Zr2TaCu3 in P4/mmm by EAM (force field) (remark: without LO-TO splitting) -> top optical phonon 219 cm-1
ordered Mg0.4Hg0.6S0.8Se0.2 in I-4m2 by DFT-r2SCAN (remark: without LO-TO splitting) -> top optical phonon 353 cm-1
Ca2Nb2O7 in P21 by r2SCAN+D3(BJ)-ATM (remark: without LO-TO splitting) -> top optical phonon 878 cm-1
ordered Mg0.25Cd0.25Hg0.5Se in P4mm by PET-MAD-S 1.6 (machine-learned potential) (remark: without LO-TO splitting) -> top optical phonon 210 cm-1
Hf2SeS in P-3m1 by MACE-MPA-0 (machine-learned potential) (remark: without LO-TO splitting) -> top optical phonon 294 cm-1
FeRh4Zn2Sn in P4/mmm by MACE-MPA-0 (machine-learned potential) (remark: without LO-TO splitting) -> top optical phonon 216 cm-1
Pd6Se in R-3m by PET-OMat-S (machine-learned potential) (remark: without LO-TO splitting) -> top optical phonon 212 cm-1
Ni4Au5 in I4/mmm by EAM (force field) (remark: without LO-TO splitting) -> top optical phonon 180 cm-1
VCoGe in F-43m by PET-OMat-S (machine-learned potential) (remark: without LO-TO splitting) -> top optical phonon 282 cm-1
ordered CaMg0.5Zn1.5Ag2 in P-4m2 by DFT-PBEsol (remark: without LO-TO splitting) -> top optical phonon 231 cm-1
RbAgC2 in P42/mmc by DFT-r2SCAN (remark: without LO-TO splitting) -> top optical phonon 2027 cm-1; vs experiment: RbAgC2 (P4/mmm): highest zone-centre phonon = 1961 cm⁻¹ (powder, Raman)
Sr2AgAuO4 in C2/m by DFT-PBEsol (remark: without LO-TO splitting) -> top optical phonon 559 cm-1